G0W0 from HSE06 run on Mg6Ni3Fe2O12 in C2, start: HSE06 finished: HSE06+G0W0 band gap = 4.21 eV, smallest direct QP gap between same-spin bands from one-shot GW on HSE06 = 4.25 eV, exchange splitting of the conduction band minimum from G0W0 on top of HSE06 = 1.97 eV, splitting between majority- and minority-spin valence band edges in HSE06-based G0W0 = 0.13 eV
r²SCAN+rVV10 run on Mg3SiPN5 in P21 finished: ΔEf = -1.24 eV per atom
r2SCAN run on BaGdO in P21/m (remark: the magnetic order is undecided) finished: net magnetization = 0.00 μB/atom
r2SCAN run on CuIn2Ge2N5 in Cmc21 finished: average volume per atom = 12.8 Å³/atom
r²SCAN+rVV10 run on HfSiF8 in P-421m finished: net magnetization = 0.00 μB/atom
r²SCAN+U+rVV10 run on ordered MoOBr0.5Cl2.5 in P21 finished: modulus of rigidity (G) = 7 GPa, E = 17 GPa
r²SCAN+rVV10 run on SbBSeS3 in P-1 finished: average volume per atom = 23.4 Å³/atom
r²SCAN+rVV10 run on MoTcBr7 in P-1 finished: average volume per atom = 28.6 Å³/atom
r²SCAN+U run on LiCrHP2O7 in P-1 finished: modulus of rigidity (G) = 27 GPa, E = 67 GPa
r²SCAN+rVV10 run on Ag3PtSbTe4 in Pca21 finished: ρ = 8.25 g/cm^3, energy above the lowest-energy combination of other phases = 53 meV/atom, crystal binding energy relative to isolated atoms = 3.32 eV per atom, density of states at the Fermi energy = 0.21 per eV per atom
HSE06 run on CsKAg4Te2Se in P4/nmm finished: theoretical bandgap energy = 1.02 eV
r2SCAN run on V2O in C2/m finished: average volume per atom = 10.8 Å³/atom
r2SCAN run on NaBaAlWO6 in P63mc finished: bulk modulus = 122 GPa
r²SCAN+rVV10 run on ordered SnSe0.5S0.5 in P21/m finished: ρ = 5.61 g/cm^3, energy above the lowest-energy combination of other phases = 13 meV/atom, crystal binding energy relative to isolated atoms = 3.64 eV per atom
r2SCAN run on Mn2WGa in Fm-3m finished: ρ = 10.65 g/cm^3, energy above the lowest-energy combination of other phases = 154 meV/atom, crystal binding energy relative to isolated atoms = 4.31 eV per atom, density of states at the Fermi energy = 0.40 per eV per atom
r2SCAN run on Mn2Co12P7 in P21/m finished: bulk modulus = 217 GPa
the RPA on the bulk modulus (on r²SCAN's orbitals) run on Zr2IrPtGeSb in Pmm2 finished: B0 (RPA) = 163 GPa
r²SCAN+rVV10 run on quaternary Heusler FeCoRuSi, (110)-oriented surface finished: surface formation energy = 2.62 J/m^2
r²SCAN+rVV10 run on Be3Bi2P4 in Pna21 finished: theoretical bandgap energy = 0.71 eV
r²SCAN+U+rVV10 run on molybdenum tetrafluoride in C2/c finished: ρ = 4.35 g/cm^3, energy above the lowest-energy combination of other phases = 13 meV/atom
r2SCAN run on Cd7Cr22S40 in C2 finished: modulus of rigidity (G) = 35 GPa, E = 92 GPa
r2SCAN run on silver indium sulfide in P3m1 finished: average volume per atom = 21.7 Å³/atom [observed: AgInS2 (R-3m): volume 19.76 Å³/atom (diffraction)]
r2SCAN run on CaAl3P3 in P63mc finished: net magnetization = 0.00 μB/atom
HSE06+D3 run on MnRuO3(SO4) in P-3 finished: ΔEf = -1.26 eV per atom